{"formula": "Sr2N2Cl", "sg": "C2/c, No. 15", "xc": "HISS", "V/N [A^3/atom]": 19.8}
{"formula": "BeZnSe2", "sg": "R3m, No. 160", "xc": "r²SCAN", "V/N [A^3/atom]": 20.0}
{"formula": "titanium dioxide(B)", "observed": "TiO2 (P42/mnm): volume 10.41 Å³/atom (diffraction)", "xc": "GGA-PBEsol", "V/N [A^3/atom]": 11.8}
{"formula": "Nb5Ir", "sg": "Cmmm, No. 65", "xc": "LDA", "V/N [A^3/atom]": 16.7}
{"formula": "CuPt4", "sg": "I4/m", "case": "-0.8% biaxial strain in the (001) plane", "xc": "HSE", "V/N [A^3/atom]": 14.5}
{"formula": "stannite Cu2ZnGeSe4", "sg": "I-42m", "case": "-1.2% uniaxial strain along [100]", "observed": "unstrained Cu2ZnGeSe4 (I-42m): volume 21.73 Å³/atom (diffraction)", "xc": "PBEsol0", "V/N [A^3/atom]": 21.2}
{"formula": "coesite (silica)", "case": "+1.2% isotropic strain within the (100) plane", "observed": "unstrained SiO2 (C2/c): volume 12.71 Å³/atom (diffraction)", "xc": "GGA-PBEsol", "V/N [A^3/atom]": 11.8}
{"formula": "CdZn3Te4", "sg": "P3m1, No. 156", "xc": "Stillinger-Weber (force field)", "V/N [A^3/atom]": 29.7}
{"formula": "MgZn4SeTe4", "sg": "Imm2, No. 44", "case": "uniaxial [001] strain of -2.4%", "xc": "r²SCAN", "V/N [A^3/atom]": 28.1}
{"formula": "Sr3Ti2ZrO9", "sg": "P-3m1, No. 164", "case": "-2.4% isotropic strain within the (0001) plane", "xc": "PET-OMAD-S+D3(BJ) (machine-learned potential)", "V/N [A^3/atom]": 11.9}
{"formula": "TaNi4Ga", "sg": "F-43m, No. 216", "xc": "r²SCAN", "V/N [A^3/atom]": 12.1}
{"formula": "Ag2CdSiS2Te2", "sg": "Fmm2", "xc": "r²SCAN", "V/N [A^3/atom]": 26.7}
{"formula": "Sc2AlN3", "sg": "Immm, No. 71", "case": "uniaxial [010] strain of +2.4%", "xc": "GGA-PBEsol", "V/N [A^3/atom]": 10.4}
{"formula": "Zr3IrRhNiAl3", "sg": "P-6, No. 174", "xc": "WC", "V/N [A^3/atom]": 16.5}
{"formula": "Hg4Te3S", "sg": "P-43m, No. 215", "xc": "PET-OMat-S+D3(BJ) (machine-learned potential)", "V/N [A^3/atom]": 32.7}
{"formula": "In4N3Sb", "sg": "R3m, No. 160", "xc": "GGA-PBEsol", "V/N [A^3/atom]": 19.1}
{"formula": "Mg2HfZrN4", "sg": "P2/m, No. 10", "case": "+3.6% isotropic strain within the (010) plane", "xc": "MS1", "V/N [A^3/atom]": 12.0}
{"formula": "Ca2Pt5AuAl4", "sg": "Cmmm, No. 65", "case": "uniaxial [001] strain of +1.5%", "xc": "CHGNet 0.3.0 (machine-learned potential)", "V/N [A^3/atom]": 18.5}
{"formula": "CsNbCl6 (cesium hexachloroniobate(V))", "sg": "R-3, No. 148", "case": "at 8 GPa", "xc": "optB88-vdW", "V/N [A^3/atom]": 22.5}
{"formula": "LaAsO4 (lanthanum arsenate)", "sg": "I4_1/a, No. 88", "xc": "MACE-MPA-0+D3(BJ) (machine-learned potential)", "V/N [A^3/atom]": 13.4}
{"formula": "Pd3AgCu2", "sg": "P-3m1, No. 164", "xc": "r2SCAN+D3(BJ)", "V/N [A^3/atom]": 14.0}
{"formula": "ZrTi2Ni3Si3", "sg": "P3m1, No. 156", "xc": "PET-OMat-S (machine-learned potential)", "V/N [A^3/atom]": 15.1}
{"formula": "CsHF2 (cesium bifluoride)", "sg": "R-3m, No. 166", "xc": "vdW-DF", "V/N [A^3/atom]": 24.0}
{"formula": "CdGeAsSb", "sg": "Cc, No. 9", "xc": "LDA", "V/N [A^3/atom]": 27.1}
{"formula": "rock-salt TaC", "sg": "Fm-3m", "observed": "volume 11.04 Å³/atom (diffraction)", "xc": "r2SCAN+SOC", "V/N [A^3/atom]": 11.1}
{"formula": "AgHg2BSe4", "sg": "I-4", "case": "+0.8% biaxial strain in the (001) plane", "xc": "HSE", "V/N [A^3/atom]": 24.2}
{"formula": "O1-nickel dioxide", "sg": "P-3m1, No. 164", "xc": "PET-MAD-S 1.6+D3(BJ) (machine-learned potential)", "V/N [A^3/atom]": 9.9}
{"formula": "chalcopyrite cadmium germanium phosphide", "sg": "I-42d, No. 122", "case": "-0.5% isotropic strain within the (001) plane", "observed": "unstrained CdGeP2 (I-42d): volume 22.15 Å³/atom (diffraction)", "xc": "PET-OMat-S (machine-learned potential)", "V/N [A^3/atom]": 23.0}
{"formula": "K2In2SiGe3O12", "sg": "P1, No. 1", "xc": "HSE", "V/N [A^3/atom]": 13.2}
{"formula": "Ir2Co4AlGa5", "sg": "I4/mmm, No. 139", "xc": "r²SCAN", "V/N [A^3/atom]": 12.4}
{"formula": "RbAlSbH", "sg": "R3m", "xc": "PET-MAD-S 1.6 (machine-learned potential)", "V/N [A^3/atom]": 27.5}
{"formula": "Zr2Zn2GaSn", "sg": "P-6m2, No. 187", "xc": "r²SCAN", "V/N [A^3/atom]": 18.4}